First-principles data

| compound | space group | system | measured | theory | remark | result |
|---|---|---|---|---|---|---|
| Ba2YTaO6 | Fm-3m | uniaxial strain ε = +2% along [110] | - | DFT-PBE | - | density 6.837 g/cm³; mean distance to the nearest neighbour 2.231 Å; shortest distance from O to its first shell of neighbours 2.006 Å; longest distance from O to its first shell of neighbours 2.264 Å; mean transverse strain -0.529 % |
| fcc Co | - | - | density 8.8 g/cm³ (fcc, 298 K), a = 3.55 Å (β, fcc) | DFT-PBE | doubtful | density 9.531 g/cm³; mean distance to the nearest neighbour 2.440 Å; lattice constant a 3.450 Å; mean distance from the Co site to its 12 nearest neighbours 2.440 Å |
| Mg2CdCaS4 | Cm | - | - | DFT-PBEsol | - | density 2.745 g/cm³; mean distance to the nearest neighbour 2.483 Å; lattice constant a 15.16 Å; lattice constant b 4.151 Å; lattice constant c 7.151 Å; β of the conventional cell 117.7 ° |
| TiNbCN | P4/mmm | - | - | DFT-PBE | - | density 6.612 g/cm³; mean distance to the nearest neighbour 2.187 Å; lattice constant a 3.094 Å; lattice constant c 4.375 Å; mean distance from the Nb site to its 6 nearest neighbours 2.188 Å |
| In3NSb2 | Immm | - | - | DFT-PBE | - | density 6.907 g/cm³; mean distance to the nearest neighbour 2.592 Å; lattice constant a 3.273 Å; lattice constant b 5.306 Å; lattice constant c 16.67 Å; mean distance from the Sb site to its 6 nearest neighbours 3.222 Å |
| TaW3N4 | Pmm2 | - | - | DFT-PBEsol | - | density 16.00 g/cm³; mean distance to the nearest neighbour 2.186 Å; lattice constant a 2.870 Å; lattice constant b 5.746 Å; lattice constant c 4.964 Å; mean distance from the W site to its 6 nearest neighbours 2.190 Å |
| GeSi2 | I4/mmm | - | - | DFT-PBEsol | - | density 4.490 g/cm³; mean distance to the nearest neighbour 2.657 Å; lattice constant a 3.252 Å; lattice constant c 9.009 Å; mean distance from the Ge site to its 14 nearest neighbours 2.959 Å |
| Cu2AsBr | P3m1 | - | - | DFT-PBEsol | - | density 5.952 g/cm³; mean distance to the nearest neighbour 2.322 Å; lattice constant a 3.544 Å; lattice constant c 7.233 Å; mean distance from the Cu site to its first shell of neighbours 2.390 Å |
| Ti5SiN8 | F-43m | -2% biaxial strain in the (001) plane | - | DFT-r2SCAN | - | density 4.423 g/cm³; mean distance to the nearest neighbour 1.891 Å; shortest distance from Ti to its first shell of neighbours 1.909 Å; longest distance from Ti to its first shell of neighbours 2.117 Å; strain normal to the (001) plane 1.791 % |
| Tl2Te5 | I4/m | - | - | DFT-PBEsol | - | density 7.399 g/cm³; mean distance to the nearest neighbour 2.924 Å; lattice constant a 7.965 Å; lattice constant c 7.406 Å; mean distance from the Tl site to its 4 nearest neighbours 2.908 Å |
| m-HfO2 | - | - | density 10.108 g/cm³ (monoclinic, baddeleyite type, 298 K, X-ray density), a = 5.116, b = 5.172, c = 5.295 Å (on the paper's own axes) | DFT-PBE | - | density 9.985 g/cm³; mean distance to the nearest neighbour 2.080 Å; lattice constant a 5.140 Å; lattice constant b 5.189 Å; lattice constant c 5.325 Å; β of the conventional cell 99.69 ° |
| AlTaCSi | R3m | - | - | DFT-r2SCAN | - | density 7.833 g/cm³; mean distance to the nearest neighbour 2.244 Å; lattice constant a 3.038 Å; lattice constant c 19.73 Å; mean distance from the Al site to its 3 nearest neighbours 2.027 Å |